{"formula": "MgCdZnSe3", "sg": "P3m1", "case": "on the lattice of MgCdZnS3", "xc": "HSE06@PBE", "calculated smallest direct gap [eV]": 2.319}
{"formula": "SnC", "sg": "P3m1", "xc": "PBE", "volume [Å³/atom]": 16.4}
{"formula": "Ge2ZrSiN4", "sg": "#82", "xc": "PBEsol", "density of states within about 0.2 eV of the Fermi level [states/eV per atom]": 0.244}
{"formula": "Ca-Zn-Sn compound CaZnSn2", "sg": "#123", "xc": "PET-OMat-S (machine-learned potential)", "elastic constant C44 [GPa]": 17.24, "Poisson's ratio (Hill average)": 0.307, "longitudinal speed of sound in a polycrystal [km/s]": 3.440, "transverse speed of sound in a polycrystal [km/s]": 1.814, "elastic Debye temperature [K]": 207.4}
{"formula": "WZ AlAs", "case": "in the GaAs lattice", "xc": "GFN1-xTB (tight binding)", "lowest optical phonon at the zone centre (negative if imaginary) [cm⁻¹]": 55.59}
{"formula": "CrSb (chromium antimonide)", "sg": "#63", "xc": "PET-OMat-S (machine-learned potential)", "volume [Å³/atom]": 20.5, "measured": "CrSb (P63/mmc): volume 19.88 Å³/atom (diffraction)"}
{"formula": "2H-Au", "case": "initially HCP", "xc": "PBE+D3(BJ)+SOC", "remark": "doubtful: it includes the strain energy of another functional's geometry", "energy relative to the fcc structure [meV/atom]": 3.26}
{"formula": "Hf3Si3N8", "sg": "#6", "xc": "PBEsol", "remark": "doubtful", "hole mass (harmonic mean over directions) [m_e]": 1.429}
{"formula": "WTaCSi", "sg": "#160", "xc": "r2SCAN", "density [g/cm³]": 12.41, "mean distance to the nearest neighbour [Å]": 2.272, "lattice constant a [Å]": 3.104, "lattice constant c [Å]": 19.49, "mean distance from the Ta site to its 3 nearest neighbours [Å]": 2.169}
{"formula": "delta-Al3Ni2", "xc": "SevenNet-l3i5 (machine-learned potential)", "volume [Å³/atom]": 13.8}
{"formula": "ordered W0.5Mo0.5Te2", "case": "isolated sheet", "xc": "rev-vdW-DF2", "energy of formation [eV/atom]": -0.01}
{"formula": "Hg3S2Se", "sg": "#5", "xc": "PBE+D3(BJ)", "hole mass (harmonic mean over directions) [m_e]": 1.710, "shear modulus (Hill average) [GPa]": 14.18, "Young's modulus (Hill average) [GPa]": 35.67, "Poisson's ratio (Hill average)": 0.258, "longitudinal speed of sound in a polycrystal [km/s]": 2.275}